ordered Ge0.5Si0.5O2 in P-421m, tetragonal, (1 0 0) surface plane, 6.5 Å thin film by PBEsol → E_vac − E_VBM 8.46 eV
ordered GaTe0.5Se0.5 in R3m, rhombohedral, free-standing 2D crystal, 3L by optB86b-vdW (remark: doubtful) → E_vac − E_VBM 4.61 eV
BiSbIBr5, free-standing 2D crystal by PBE (remark: doubtful) → E_vac − E_VBM 6.81 eV
NaCrSe2 in R-3m, rhombohedral, (11-20) surface plane, 7.3 Å thin film by HSEsol → E_vac − E_VBM 5.11 eV
rock-salt lead monoselenide, (1 1 0) surface plane, 10.7 Å thin film by RPBE → E_vac − E_VBM 4.22 eV
Sn3GeS4, sheet by HSE06 (remark: doubtful) → E_vac − E_VBM 5.22 eV
InAl2P3 in P3m1, trigonal, (11-20) surface plane, 8.0 Å thin film by LDA → E_vac − E_VBM 5.76 eV
anti-CdCl2-type cesium monoxide, (11-20) surface plane, 4.1 Å thin film by SCAN → E_vac − E_VBM 1.98 eV
SiCO4 in Cc, monoclinic, (0 1 0) surface plane, 7.8 Å thin film by PBE0@PBE → E_vac − E_VBM 10.34 eV
NiPO3 in C2/m, monoclinic, free-standing 2D crystal, 1 monolayer by rev-vdW-DF2 (remark: not the ground state) → E_vac − E_VBM 7.49 eV
titanium(IV) oxide(B), (1 1 0) surface plane, 3.6 Å thin film by PBEsol → E_vac − E_VBM 7.54 eV; vs experiment: TiO2 (P42/mnm): ionisation energy 8 eV ((110) face)
orthorhombic strontium dihydride, (0 0 1) surface plane, 18.0 Å thin film by r2SCAN → E_vac − E_VBM 4.57 eV
2H-lead diiodide, free-standing 2D crystal, 1 monolayer by rVV10 → E_vac − E_VBM 6.40 eV
Au2WS4 in P-42m, tetragonal, free-standing 2D crystal, 1 monolayer by HSE06@PBE → E_vac − E_VBM 5.47 eV
rhombohedral bismuth triselenide in R-3m, rhombohedral, free-standing 2D crystal, 1 monolayer by LDA → E_vac − E_VBM 6.25 eV
ordered MoS0.5Se1.5 in P2/m, monoclinic, free-standing 2D crystal, 1 monolayer by HSE06@PBE (remark: doubtful) → E_vac − E_VBM 5.74 eV